Sc2InN3 (I4/mmm), Si substituting for N (next to 4 In and 2 Sc), 1 in 15 by PBEsol → largest spin moment on one atom 0.201 μB
B3 AlAs, Al$_{\mathrm{As}}^{×}$ center, supercell of 54 atoms by PBEsol → largest spin moment on one atom 0.162 μB
hexagonal Mn1 O8 Ti3 (P6$_3$mc, no. 186) by PBEsol → largest spin moment on one atom 2.727 μB
orthorhombic perovskite CrLaO3 by PBEsol+U (remark: not the ground state) → largest spin moment on one atom 2.819 μB [measured: ordered moment = 2.8 μB (perovskite, for Cr)]
monoclinic Ni1 P1 S4 (C2/m, no. 12) by HSE06 → largest spin moment on one atom 1.192 μB
ilmenite-type MnSnO$_3$ by r²SCAN → largest spin moment on one atom 4.530 μB
trigonal Ca1 Mn2 Sb2 (P$\bar{3}$m1, no. 164) by PBE → largest spin moment on one atom 3.828 μB [measured: ordered moment = 2.8 μB (trigonal CaAl2Si2-type, for Mn, neutron diffraction)]
rhombohedral Cu2 O6 Pt1 W1 (R$\bar{3}$, no. 148), Vac$_{\mathrm{Cu}}^{×}$ center, supercell of 40 atoms by PBEsol → largest spin moment on one atom 0.220 μB
trigonal Cr1 Mo1 N4 W2 (P$\bar{3}$m1, no. 164), Vac$_{\mathrm{W}}^{×}$ center, supercell of 32 atoms by HSE06 → largest spin moment on one atom 2.386 μB
orthorhombic Fe1 Mg3 O8 Si2 (Pmc2$_1$, no. 26) by LAK → largest spin moment on one atom 3.669 μB
monoclinic As2 Cl2 Nb1 V1 (P2/m, no. 10), Ta$_{\mathrm{Nb}}$ center, substituted fraction x = 1/4 by r²SCAN (remark: doubtful: the cell may not be fully relaxed) → largest spin moment on one atom 1.878 μB
orthorhombic Al4 Tb1 (Imma, no. 74) by r²SCAN → largest spin moment on one atom 6.049 μB
tetragonal Mo1 Ni1 O6 Sr2 (I4/m, no. 87) by PBE (remark: not the ground state) → largest spin moment on one atom 1.563 μB [measured: ordered moment = 1.92 μB (for Ni, 2 K, neutron powder diffraction)]
Ge3Si3N8 (C2), Sb substituting for Ge (site 1 of 2), 1 in 6 by PBEsol → largest spin moment on one atom 0.159 μB
rhombohedral Al$_4$C$_3$ (R$\bar{3}$m, no. 166), Vac$_{\mathrm{Al}}^{×}$ center (site 1 of 2), supercell of 28 atoms by revPBE → largest spin moment on one atom 0.091 μB
rhombohedral C1 Cr1 N1 Ti1 (R3m, no. 160) by HSE06 (remark: not the ground state) → largest spin moment on one atom 2.287 μB